* Ti2Ge5C7 (R3m), +1.2% biaxial strain in the (0001) plane: r²SCAN low-frequency dielectric constant 15.2
* Ga3AlNAs3 (Pm): r²SCAN lattice parameter along the a axis 6.209 Å, b 3.749 Å, cell parameter along the c axis 6.592 Å, crystal density 5.140 g/cm3, nearest-neighbor distance averaged over all atoms 2.205 Å, conventional unit cell angle β 90.56 degrees
* tetragonal perovskite SrNbO₃ (I4/mcm): HISS D(E) averaged from about 0.2 eV below to about 0.2 eV above E_F 0.230 states/eV per atom
* Ba₂Sb₂S₅ (P2₁/c): TASK m_h* (harmonic average over directions) 0.883 m0
* Cu₂MnZrTe₄ (Fmm2): r²SCAN cell volume per atom 29.5 Å^3/atom
* K₂BiO₃F (I4mm): SevenNet-0 (machine-learned potential) K_0 45 GPa
* hexagonal close-packed Sr: PET-OMAD-S (machine-learned potential) c44 5.99 GPa, Voigt-Reuss-Hill Poisson ratio ν_VRH 0.276, v_L (polycrystal) 2.675 km/s, polycrystalline transverse sound velocity 1.489 km/s, θ_D from elastic constants 132.2 K [experimental value: Sr (Fm-3m): longitudinal speed of sound = 2780 m/s (293 K), transverse speed of sound = 1.45 km/s; Sr (fcc, Fm-3m): Poisson's ratio = 0.28 (polycrystal); Sr (phase not stated): Debye temperature = 147 K (low temperature limit)]
* Y₂Pt₂Te (P6̄m2): GGA-PBEsol ΔH_f -1.09 eV atom⁻¹
* TiPdZn₂ (Imm2): r²SCAN cell volume per atom 14.5 Å^3/atom
* ZnGa₂HfN₄ (I4̄2m): LDA conduction-band effective mass 0.37 m0
* Ta₃W₂Nb (P4/mmm): SG4 min. optical phonon freq. at Γ (imag. as negative) 67.63 cm⁻¹
* Sc3In3Ga2N8 (P2/m): r²SCAN conduction-band effective mass 0.22 m0
* Cu₄Zr₂Se₃S₃ (Cm), biaxial ε_∥ = -1.5%, (001) plane: GGA-PBEsol cell volume per atom 19.0 Å^3/atom
* Mg₂SeTe (R3̄m): PET-MAD-S 1.6+D3(BJ) (machine-learned potential) min. optical phonon freq. at Γ (imag. as negative) 86.23 cm⁻¹, mean κ_lat (T = 300 K) 3.454 W/mK, κ_L (⊥ c, 300 K) 3.369 W/mK, c-axis lattice thermal conductivity at 300 K 3.625 W/mK, average lattice thermal conductivity of the isotopically pure crystal at 300 K 3.511 W/mK
* NaInBr4 (I-4): r²SCAN ΔH_f -1.36 eV atom⁻¹
* Ca₃BeN₂O (P4/mmm): MACE-MPA-0+D3(BJ) (machine-learned potential) cell volume per atom 14.1 Å^3/atom
* MgTiZrPd (Cmm2): r2SCAN+SOC cell volume per atom 18.8 Å^3/atom
* CoNi₂Cu₃Zn₃Al₃ (Cmm2): SG4 D(E) averaged from about 0.4 eV below to about 0.4 eV above E_F 0.443 states/eV per atom
* NbCoNiAl (F-43m), at 6 GPa: HSE calculated band-gap energy 0.00 eV
* GaAl₃P₃Sb (Amm2): SOGGA ΔH_f -0.30 eV atom⁻¹
* MgCd₄Se₅ (R3m), biaxial ε_∥ = +1.2%, (0001) plane: PET-OMAD-S (machine-learned potential) energy difference ΔE with respect to the unstrained lattice 2.054 meV/atom, average in-plane stress (tensile positive) 0.966 GPa
* Y₂CuIn (P4/mmm): PET-OMAD-S (machine-learned potential) (remark: without LO-TO splitting) highest phonon wavenumber at q = 0 (without LO–TO splitting) 152 cm⁻¹
* TaNi2Si3 (P-4m2): r²SCAN D(E) averaged from about 0.2 eV below to about 0.2 eV above E_F 0.456 states/eV per atom
* Ag2InGaTe4 (I-4): PET-MAD-S 1.6 (machine-learned potential) mean κ_lat (T = 300 K) 1.882 W/mK, κ_L (⊥ c, 300 K) 1.907 W/mK, c-axis lattice thermal conductivity at 300 K 1.831 W/mK, average lattice thermal conductivity of the isotopically pure crystal at 300 K 1.888 W/mK